Simulation summary

We ran BLYP on zinc-blende InP (F-43m) and found that its shear modulus (isotropic average) is 29.9 GPa, its isotropic modulus of elasticity E is 74.6 GPa, its isotropic Poisson ratio ν is 0.246, its elastic stiffness coefficient c11 is 76.0 GPa, its elastic stiffness coefficient c12 is 35.4 GPa and its elastic stiffness coefficient c13 is 35.4 GPa. When InP (F-43m) is measured, the shear modulus is 33 GPa, the Young's modulus is 92 GPa (zincblende, single crystal, 300 K, any direction within (111) plane, derived from measured elastic constants, ultrasound velocity), the Poisson's ratio is 0.37 (zincblende, single crystal, 300 K, stress and strain within (111) plane, derived from measured elastic constants, ultrasound velocity), the C11 is 101.1 GPa and the C12 is 56.1 GPa (zincblende, 300 K). When CdSb (cadmium antimonide) (Pbca) is calculated with OFR2, the shear modulus (isotropic average) is 21.2 GPa, the isotropic modulus of elasticity E is 55.2 GPa, the isotropic Poisson ratio ν is 0.305, the elastic stiffness coefficient c11 is 71.1 GPa, the elastic stiffness coefficient c12 is 34.8 GPa and the elastic stiffness coefficient c13 is 30.7 GPa. We ran r2SCAN+D4 on ZnSO4·7H2O (P212121) and found that its shear modulus (isotropic average) is 11.4 GPa, its isotropic modulus of elasticity E is 30.2 GPa, its isotropic Poisson ratio ν is 0.326, its elastic stiffness coefficient c11 is 40.9 GPa, its elastic stiffness coefficient c12 is 24.3 GPa and its elastic stiffness coefficient c13 is 23.7 GPa. When PbHfO3 (Pbam) is calculated with GGA-PBEsol, the shear modulus (isotropic average) is 75.3 GPa, the isotropic modulus of elasticity E is 190 GPa, the isotropic Poisson ratio ν is 0.264, the elastic stiffness coefficient c11 is 198 GPa, the elastic stiffness coefficient c12 is 94.1 GPa and the elastic stiffness coefficient c13 is 62.7 GPa.